{"compound": "FeTiBr4", "space_group": "P2/m", "method": "r2SCAN+U", "volume [Å³/atom]": 28.0}
{"compound": "BaCuO", "space_group": "I4/mmm", "method": "DFT (PBE)", "volume [Å³/atom]": 20.7}
{"compound": "SrMgSiS₄", "space_group": "Ama2", "method": "DFT (PBE)", "volume [Å³/atom]": 24.1}
{"compound": "NiAs-type MnTe", "experimental value": "volume 25.08 Å³/atom (diffraction)", "method": "r2SCAN meta-GGA", "volume [Å³/atom]": 24.5}
{"compound": "HfZrSiO₆", "space_group": "C2", "method": "DFT (PBE)", "volume [Å³/atom]": 12.1}
{"compound": "Mn₄NCl₅", "space_group": "C2/m", "method": "r2SCAN+U+rVV10", "volume [Å³/atom]": 19.3}
{"compound": "LiInSiTe₄", "space_group": "I4̄", "method": "r2SCAN+rVV10", "volume [Å³/atom]": 31.8}
{"compound": "CuSbSe₂", "space_group": "Cmc2₁", "method": "optB86b-vdW", "volume [Å³/atom]": 24.5}
{"compound": "La₂YMnO₆", "space_group": "P2₁/c", "method": "r2SCAN+rVV10", "volume [Å³/atom]": 13.8}
{"compound": "Mg₂CrV₂O₆", "space_group": "C2", "method": "r2SCAN+rVV10", "volume [Å³/atom]": 9.8}
{"compound": "K₂Ag₂GeS₄", "space_group": "Fddd", "experimental value": "K2Ag2GeS4 (C2/c): volume 24.66 Å³/atom (diffraction)", "method": "DFT (PBE)", "volume [Å³/atom]": 26.1}
{"compound": "Sc₆RuOsAl", "space_group": "Immm", "method": "r2SCAN meta-GGA", "volume [Å³/atom]": 20.9}
{"compound": "SrEuNb2O6", "space_group": "Cmmm", "method": "r2SCAN meta-GGA", "volume [Å³/atom]": 13.0}
{"compound": "Mg₂VO₃", "space_group": "P3̄m1", "method": "HSE06 hybrid DFT", "volume [Å³/atom]": 9.5}
{"compound": "TlBiCdTe3", "space_group": "P-3m1", "method": "r2SCAN+rVV10", "volume [Å³/atom]": 35.0}
{"compound": "(NH₄P)(PNH₂F₂)", "space_group": "Pc", "method": "r2SCAN+D4", "volume [Å³/atom]": 11.0}